Computed values

When LaSc$_2$F$_3$At$_6$ (Cm) is calculated with LDA, the cell volume per atom is 27.5 Å³/atom.
We ran GGA-PBEsol on wolframite InNbO$_4$ (at 2 GPa) and found that its cell volume per atom is 11.9 Å³/atom. Measurements on InNbO4 (P2/c) at ambient pressure find a volume of 11.96 Å³/atom (diffraction).
We ran HSE on GaSb (C2/m) and found that its cell volume per atom is 29.2 Å³/atom.
We ran BLYP on Mo$_2$IrNi (P4/mmm) and found that its cell volume per atom is 14.7 Å³/atom.
We ran r2SCAN-L on Ra$_2$LaMoO$_6$ (Fm-3m) and found that its cell volume per atom is 16.5 Å³/atom.
We ran GGA-PBEsol on ZnCd$_3$Te$_4$ (I-42m) and found that its cell volume per atom is 32.5 Å³/atom.
When chalcopyrite CuAlS$_2$ (+1% uniaxial strain along [001]) is calculated with mBEEF, the cell volume per atom is 18.5 Å³/atom. In experiments on unstrained CuAlS2 (I-42d), the volume is 18.57 Å³/atom (diffraction).
When TaCo (Pm-3m) is calculated with MACE-MPA-0 (machine-learned potential) (remark: not the ground state), the cell volume per atom is 14.3 Å³/atom.
We ran r²SCAN on SnGe$_2$STe$_2$ (Cm) and found that its cell volume per atom is 27.4 Å³/atom.
When GaAl$_2$As$_3$ (P6$_3$mc) is calculated with r2SCAN-L, the cell volume per atom is 22.9 Å³/atom.
We ran MACE-MPA-0 (machine-learned potential) on Ni$_5$Sn (Cmmm) and found that its cell volume per atom is 12.3 Å³/atom.
We ran r²SCAN on Li4NF (R-3m) and found that its cell volume per atom is 9.8 Å³/atom.
When Sn$_3$Pb$_3$S$_2$Se$_4$ (C2) (+1% biaxial strain in the (010) plane) is calculated with r2SCAN+SOC, the cell volume per atom is 28.0 Å³/atom.
We ran revTPSS on K$_2$Pt$_3$Se$_4$ (Fmmm) and found that its cell volume per atom is 26.4 Å³/atom.
When BaSrZnAs$_2$ (Cmc2$_1$) is calculated with PET-OMat-S (machine-learned potential), the cell volume per atom is 29.6 Å³/atom.
When Hf$_2$N$_2$Se (P6$_3$/mmc) is calculated with PET-OMat-S (machine-learned potential), the cell volume per atom is 15.1 Å³/atom.
When Ti6Ga2C (Fm-3m) is calculated with MACE-MPA-0 (machine-learned potential), the cell volume per atom is 15.0 Å³/atom.
When Ti$_4$P$_5$ (I4/m) is calculated with r2SCAN+SOC, the cell volume per atom is 16.7 Å³/atom.
When CuGa3As2Se2 (P-4m2) is calculated with rev-vdW-DF2, the cell volume per atom is 22.9 Å³/atom.
We ran HSE03 on Y3AgAl3Ge2 (P-62m) and found that its cell volume per atom is 20.4 Å³/atom.
We ran HSE12 on AgCuZnSiSe$_4$ (I-4) (+0.5% biaxial strain in the (100) plane) and found that its cell volume per atom is 23.0 Å³/atom.
We ran PET-OMAD-S (machine-learned potential) on InGa$_2$AlAs$_4$ (I-4) and found that its cell volume per atom is 24.0 Å³/atom.
We ran HSE on RuPtNiAl3 (P4mm) and found that its cell volume per atom is 13.1 Å³/atom.
When CsRbK$_2$I$_4$ (P2/m) is calculated with GGA-PBEsol, the cell volume per atom is 47.4 Å³/atom.
We ran GGA-PBEsol on SiO$_2$ (C2) (-1.6% biaxial strain in the (010) plane) and found that its cell volume per atom is 14.9 Å³/atom. When unstrained SiO2 (P3221) is measured, the volume is 12.56 Å³/atom (diffraction).
We ran SevenNet-l3i5 (machine-learned potential) on SnPbGeTe$_3$ (Cc) and found that its cell volume per atom is 32.5 Å³/atom.
When Cs$_2$SiClBr$_5$ (I4mm) is calculated with LDA, the cell volume per atom is 29.7 Å³/atom.
When Ti$_2$MnFePt$_4$ (Cmmm) is calculated with PET-OMat-S (machine-learned potential), the cell volume per atom is 14.5 Å³/atom.
We ran GGA-PBEsol on Pb$_2$SSe (R-3m) and found that its cell volume per atom is 27.0 Å³/atom.
When A15 Mo3Sn (Pm-3n) (-3% biaxial strain in the (001) plane) is calculated with r2SCAN+D3(BJ), the cell volume per atom is 15.6 Å³/atom.
When LaYV$_2$O$_8$ (I-4m2) is calculated with r²SCAN, the cell volume per atom is 14.3 Å³/atom.
When CuAgNa2Te2 (P-6m2, #187) is calculated with r²SCAN, the cell volume per atom is 25.2 Å³/atom.